Computed values

Within r2SCAN+U, IrV3O9 (C2/c) is found to have a calculated smallest direct gap of 0.86 eV. Within HSEsol, K3Na3Sc2In4O12 (C2/m) is found to have a calculated smallest direct gap of 4.50 eV, a ρ of 5.00 g/cc and an E_compound − E_competing phases of 27 meV atom⁻¹. In the lab, Dy2O3 (Ia-3) shows a band gap of 4.9 eV and a band gap of 4.9 eV (optical edge). B-type Dy2O3 was studied in HSE06 (remark: 4f levels left out), where its calculated smallest direct gap equals 5.76 eV and its calculated fundamental gap including spin–orbit effects equals 5.54 eV. Within HSE06, ZrCuPS (P3m1) is found to have a calculated smallest direct gap of 1.06 eV. Experimentally, RuP4 (P-1) has a band gap of 0.64 eV (h, triclinic, powder, 400 to 550 K, thermal gap, twice the resistivity activation energy, resistivity vs temperature). β-RuP4 (P-1) was studied in HSE06, where its calculated smallest direct gap equals 2.13 eV. BAsO3 (Pna21) was studied in HSE06, where its calculated smallest direct gap equals 6.33 eV. Within HSE06, Cu2Ti3Nb2O12 (P-1) (no spin) is found to have a calculated smallest direct gap of 2.15 eV and a ρ of 4.63 g/cc. Cu2CdP8 (P21/c) was studied in HSE06, where its calculated smallest direct gap equals 1.48 eV. SrLaNb2O3N3 (Pm) was studied in HSE06, where its calculated smallest direct gap equals 2.69 eV, its calculated fundamental gap including spin–orbit effects equals 2.61 eV, its ρ equals 6.29 g/cc and its E_compound − E_competing phases equals 19 meV atom⁻¹. CdZn2I6 (Fdd2) was studied in HSE06, where its calculated smallest direct gap equals 4.03 eV. Zn10GeSi8As16Te4 (I-4) was studied in r2SCANh, where its calculated smallest direct gap equals 1.91 eV, its calculated fundamental gap including spin–orbit effects equals 1.65 eV, its ρ equals 4.98 g/cc and its E_compound − E_competing phases equals 33 meV atom⁻¹. CsAg (Fm-3m) was studied in HSE06, where its calculated smallest direct gap equals 1.24 eV. As measured, MgS (Fm-3m) has a density of 2.68 g/cm³ (pycnometry). NiAs-type MgS (P63/mmc) was studied in HSE06, where its calculated smallest direct gap equals 4.69 eV, its ρ equals 2.66 g/cc and its E_compound − E_competing phases equals 28 meV atom⁻¹. Within r2SCANh, RbHf6(CN2)2F21 (C2/m) is found to have a calculated smallest direct gap of 4.74 eV, a calculated fundamental gap including spin–orbit effects of 4.69 eV, a ρ of 4.94 g/cc and an E_compound − E_competing phases of 44 meV atom⁻¹. Lu2AlO3(PO4) (Cm) was studied in HSE06, where its calculated smallest direct gap equals 6.27 eV, its calculated fundamental gap including spin–orbit effects equals 6.26 eV, its ρ equals 6.09 g/cc and its E_compound − E_competing phases equals 62 meV atom⁻¹. RbBa2TiO4F (I4/mcm) was studied in HSE06, where its calculated smallest direct gap equals 5.34 eV. Be4Ge3O10 (Pmn21) was studied in r2SCAN, where its calculated smallest direct gap equals 2.92 eV. In experiments on WSeS (alloy, P63/mmc), the optical gap is 1.77 eV (1 layer, micro-photoluminescence peak). WSeS (P-3m1) was studied in HSE06, where its calculated smallest direct gap equals 1.20 eV. SrPdH6 (F-43m) was studied in HSE06, where its calculated smallest direct gap equals 4.14 eV. Tl2CdTe2 (Ibam) was studied in r2SCANh, where its calculated smallest direct gap equals 1.81 eV, its calculated fundamental gap including spin–orbit effects equals 1.48 eV, its ρ equals 7.10 g/cc and its E_compound − E_competing phases equals 35 meV atom⁻¹. Within r2SCAN, BePt2S3 (I-4m2) is found to have a calculated smallest direct gap of 1.29 eV. Zn4P6N12S (I-43m) was studied in HSE06, where its calculated smallest direct gap equals 5.99 eV. ScAl3N4 (P3m1) was studied in HSE06, where its calculated smallest direct gap equals 4.58 eV. ZnAlON (Pna21) was studied in r2SCANh, where its calculated smallest direct gap equals 3.49 eV and its ρ equals 4.62 g/cc. AcTaO4 (Pca21) was studied in HSE06, where its calculated smallest direct gap equals 4.98 eV. Within HSE06, KFeS2 (C2/m) is found to have a calculated smallest direct gap of 2.62 eV. LaBiO2Se (Cmcm) was studied in HSE06, where its calculated smallest direct gap equals 2.85 eV, its calculated fundamental gap including spin–orbit effects equals 2.48 eV, its ρ equals 7.89 g/cc and its E_compound − E_competing phases equals 1 meV atom⁻¹. Within r2SCAN, NaMn2Te3 (C2/m) is found to have a calculated smallest direct gap of 1.11 eV. Experimentally, Sc2O3 (Ia-3) has a band gap of 5.7 eV. Sc2O3 (Pbcn) was studied in r2SCAN, where its calculated smallest direct gap equals 4.19 eV. AgBiS2 (P3121) was studied in HSE06, where its calculated smallest direct gap equals 1.91 eV. MgBe2H6 (P-31m) was studied in HSE06, where its calculated smallest direct gap equals 4.42 eV, its ρ equals 1.32 g/cc and its E_compound − E_competing phases equals 76 meV atom⁻¹. Within HSE06, Cs2LiAs7 (R3m) is found to have a calculated smallest direct gap of 1.62 eV.